First-principles data

Compound	Space group	Case	Method	Remark	Result	experimental value
Co2AgAl2	I4/mmm	-	LAK	-	density of states within about 0.2 eV of the Fermi energy 0.525 states/eV per atom; spin polarization P close to the Fermi level -49.87 %; maximum site-projected spin moment 1.639 μ_B	-
SnS2 (tin(IV) sulfide)	P63/mmc	-	PBEsol+D3(BJ)	doubtful	density of states within about 0.2 eV of the Fermi energy 0.170 states/eV per atom	-
CoNiGeSi	Pm	+1% strain applied along the [001] axis	PBEsol	-	density of states within about 0.2 eV of the Fermi energy 0.371 states/eV per atom; E(ε) − E(0) 0.496 meV/atom; longitudinal stress in uniaxial tension (+) or compression (−) 1.523 GPa	-
IrCuGa6	P-6m2	under an applied pressure of 4 GPa	vdW-DF	-	density of states within about 0.2 eV of the Fermi energy 0.382 states/eV per atom	-
Zr4WSi5	R-3m	under an applied pressure of 4 GPa	PBEsol	doubtful	density of states within about 0.2 eV of the Fermi energy 0.390 states/eV per atom	-
InP (indium(III) phosphide)	P-6m2	-	LDA	-	density of states within about 0.2 eV of the Fermi energy 0.474 states/eV per atom; mean carrier speed at the Fermi energy 8.862 10⁵ m/s; arithmetic mean of the Voigt and Reuss shear moduli 27.42 GPa; E_Hill 73.61 GPa; energy relative to zinc blende 359.9 meV/atom	InP (F-43m): shear modulus = 34.3 GPa (isotropic average of measured elastic constants), Young's modulus = 86 GPa
CaLu2ZrCu4	R-3m	-1.5% strain applied along the [0001] axis	PW91	-	density of states within about 0.2 eV of the Fermi energy 0.769 states/eV per atom	-
WZrGe2	P4/mmm	at 5 GPa	LDA	-	density of states within about 0.2 eV of the Fermi energy 0.654 states/eV per atom; mean carrier speed at the Fermi energy 4.284 10⁵ m/s	-
NbSeTe	P-6m2	-	r2SCAN+rVV10	-	density of states within about 0.2 eV of the Fermi energy 1.015 states/eV per atom	-
MnFePt6	P4/mmm	-	MS2	-	density of states within about 0.2 eV of the Fermi energy 0.690 states/eV per atom; spin polarization P close to the Fermi level 8.83 %; maximum site-projected spin moment 3.955 μ_B	-
diamond cubic tin	-	-	rev-vdW-DF2	-	density of states within about 0.2 eV of the Fermi energy 0.089 states/eV per atom; arithmetic mean of the Voigt and Reuss shear moduli 19.62 GPa; E_Hill 49.21 GPa; c11 51.88 GPa; c12 24.13 GPa; c44 24.74 GPa	C11 = 70 GPa (inelastic neutron scattering data), C12 = 29.3 GPa (semiconducting form), C44 = 36.2 GPa (semiconducting form); Sn (I41/amd): shear modulus = 20 GPa; Sn (body-centred tetragonal, I41/amd): Young's modulus = 55 GPa
Pt3NiGeSi3	Pm	(001) in-plane biaxial strain of +1.6%	r2SCAN	-	density of states within about 0.2 eV of the Fermi energy 0.260 states/eV per atom	-
CaZn2PAs	P2/m	-	r2SCAN+D3(BJ)	-	density of states within about 0.2 eV of the Fermi energy 0.228 states/eV per atom	-
Sr2TiFeO6	Fm-3m	+1.5% uniaxial strain along [110]	PBEsol	doubtful	density of states within about 0.2 eV of the Fermi energy 0.325 states/eV per atom; spin polarization P close to the Fermi level -98.19 %; maximum site-projected spin moment 1.560 μ_B; E(ε) − E(0) 2.182 meV/atom; longitudinal stress in uniaxial tension (+) or compression (−) 4.263 GPa	-
TaGe2 (tantalum digermanide)	I4/mmm	+2% strain applied along the [100] axis	PBEsol	-	density of states within about 0.2 eV of the Fermi energy 0.269 states/eV per atom; mean carrier speed at the Fermi energy 7.965 10⁵ m/s; E(ε) − E(0) 4.021 meV/atom; longitudinal stress in uniaxial tension (+) or compression (−) 3.937 GPa	-
ordered Ga0.8Al0.2Bi	I-4	-	PBEsol	doubtful	density of states within about 0.2 eV of the Fermi energy 0.066 states/eV per atom	-
TiTaSi4	F222	-	PBEsol	-	density of states within about 0.2 eV of the Fermi energy 0.260 states/eV per atom	-
TaMoCo6	P-6m2	-	revPBE	-	density of states within about 0.2 eV of the Fermi energy 0.981 states/eV per atom	-
1T-chromium ditelluride	P-3m1	-	rVV10	-	density of states within about 0.2 eV of the Fermi energy 0.529 states/eV per atom; mean carrier speed at the Fermi energy 5.029 10⁵ m/s; spin polarization P close to the Fermi level 45.32 %; maximum site-projected spin moment 2.670 μ_B	-
PbCdSSe	P4/mmm	-	r2SCAN	-	density of states within about 0.2 eV of the Fermi energy 0.111 states/eV per atom	-
NbMoS4	Cm	-	LDA	-	density of states within about 0.2 eV of the Fermi energy 0.487 states/eV per atom	-
AuTlO2	P63/mmc	-	PBE	doubtful	density of states within about 0.2 eV of the Fermi energy 0.299 states/eV per atom	-
InGaNSb	P3m1	-	r2SCAN	-	density of states within about 0.2 eV of the Fermi energy 0.177 states/eV per atom	-
TiWNi2	P4/mmm	-	revPBE	-	density of states within about 0.2 eV of the Fermi energy 0.968 states/eV per atom; mean carrier speed at the Fermi energy 2.888 10⁵ m/s	-